Calculations on BeFe$_{2}$Si (Fm-3m, #225) (fixed CoFe$_{2}$Si cell) with LDA yield a total magnetic moment per atom of 0.25 μB per atom.
With r2SCAN, we obtain for Cd$_{5}$MnPt$_{6}$ (Immm, #71) a total magnetic moment per atom of 0.38 μB per atom.
With r2SCAN, we obtain for CrCo$_{5}$ (P-62m, #189) (remark: doubtful) a total magnetic moment per atom of 0.77 μB per atom.
Calculations on Ruddlesden–Popper Sr$_{3}$V$_{2}$O$_{7}$ (uniaxial strain ε = +3.6% along [100]) with HSE06 yield a total magnetic moment per atom of 0.17 μB per atom.
With r²SCAN+rVV10, we obtain for Ba$_{3}$FeNb$_{2}$O$_{9}$ (P-3m1, #164) a total magnetic moment per atom of 0.27 μB per atom.
Calculations on UAsTe (P4/nmm, #129) with HISS yield a total magnetic moment per atom of 0.71 μB per atom. As measured, UAsTe (I4/mmm) has a saturation moment per atom of 0.43 μB (magnetization).
With HSE03, we obtain for LiFeI$_{4}$ (P2/m, #10) (moments aligned ferromagnetically) a total magnetic moment per atom of 0.83 μB per atom.
Calculations on Ca$_{2}$CrTaO$_{6}$ (C2/m, #12) with r2SCAN yield a total magnetic moment per atom of 0.30 μB per atom.
With r2SCAN, we obtain for Cs2LiVI6 (P-3m1) (+1% uniaxial strain along [0001]) a total magnetic moment per atom of 0.20 μB per atom.
With HSE06, we obtain for VAu$_{3}$ (P6$_{3}$/mmc, #194) a total magnetic moment per atom of 0.00 μB per atom.
Calculations on TaVZr$_{2}$Se$_{8}$ (P-1, #2) with optB88-vdW yield a total magnetic moment per atom of 0.16 μB per atom.
With HISS, we obtain for Ru$_{2}$FeAl (Fm-3m, #225) (remark: not the ground state) a total magnetic moment per atom of 1.11 μB per atom.